Calculated properties

Within PBEsol, WCrPd<sub>6</sub> in Pmm2, No. 25 is found to have a ΔE<sub>f</sub> of -0.08 eV atom⁻¹.

Within r2SCAN, NaScSn<sub>2</sub>O<sub>6</sub> in P4/mmm, No. 123 is found to have a volume per atom of 12.6 Å^3/atom.

10H-ZnS in P6<sub>3</sub>mc, No. 186 was studied in PBEsol, where its volume per atom equals 19.2 Å^3/atom. In the lab, it shows a volume of 19.76 Å³/atom (10-layer polytype, diffraction).

Within r2SCAN, Y<sub>7</sub>Ir<sub>2</sub>Te<sub>2</sub> in Imm2, No. 44 is found to have a volume per atom of 27.0 Å^3/atom.

Within HSE06, Al2GeSe in I-42d (-2.4% biaxial strain in the (001) plane) is found to have an a-axis length of 5.588 Å, a c-axis lattice parameter of 11.83 Å, a density ρ of 3.695 g/cm^3, a mean NN distance of 2.443 Å, a shortest Ge–neighbor distance in the first coordination shell of 2.417 Å and a maximum first-shell Ge–neighbour separation r<sub>max</sub> of 2.417 Å.

Within WC, TlMnF<sub>3</sub> in Pm-3m, No. 221 (uniaxial strain ε = +2% along [001]) is found to have a net magnetization of 0.00 Bohr magnetons per atom.

Within PBEsol, Zn3CdPb4As6Sb2 in P1 is found to have a ΔE<sub>f</sub> of 0.06 eV atom⁻¹.

Cu<sub>2</sub>Ge in Fm-3m, No. 225 was studied in PBEsol, where its volume per atom equals 14.6 Å^3/atom.

CdGa<sub>2</sub>O<sub>4</sub> in P-42m, No. 111 was studied in RPA@r2SCAN, where its ΔE<sub>f</sub> equals -1.79 eV atom⁻¹. Experiment gives CdGa2O4 (Fd-3m) a formation enthalpy of -324.1 kcal/mol (298 K).

Within LDA, BiIn<sub>2</sub>FeO<sub>6</sub> in R3, No. 146 (remark: not the ground state) is found to have a largest single-site spin moment (m<sub>max</sub>) of 3.866 Bohr magnetons.

Within HISS, Nb<sub>3</sub>Ru<sub>5</sub>Ni<sub>4</sub> in Pmmm, No. 47 ((100) biaxial strain, ε = -3%) is found to have a calculated band gap of 0.00 eV.

PdAu2AgIn2 in R3m was studied in r2SCAN+rVV10, where its N(E) within ~0.2 eV of E<sub>F</sub> equals 0.370 states/eV per atom.

NaBiS<sub>2</sub> in P4/mmm, No. 123 was studied in r2SCAN+rVV10, where its volume per atom equals 22.5 Å^3/atom.

IrRh<sub>6</sub>In in P4/mmm, No. 123 (uniaxial strain ε = +3% along [001]) was studied in PBEsol, where its N(E) within ~0.2 eV of E<sub>F</sub> equals 0.912 states/eV per atom, its strain energy equals 9.871 meV atom⁻¹ and its uniaxial stress σ (positive in tension) equals 7.511 GPa.

Within SOGGA11, V2Co3Cu in Amm2 is found to have a N(E) within ~0.2 eV of E<sub>F</sub> of 0.887 states/eV per atom, a spin polarization near E<sub>F</sub> of -34.52 % and a largest single-site spin moment (m<sub>max</sub>) of 1.010 Bohr magnetons.

Within PBEsol+D3, Ga<sub>2</sub>AlP<sub>3</sub> in Cm, No. 8 (pressure: 4 GPa) (remark: doubtful) is found to have a CBM effective mass of 0.28 m₀.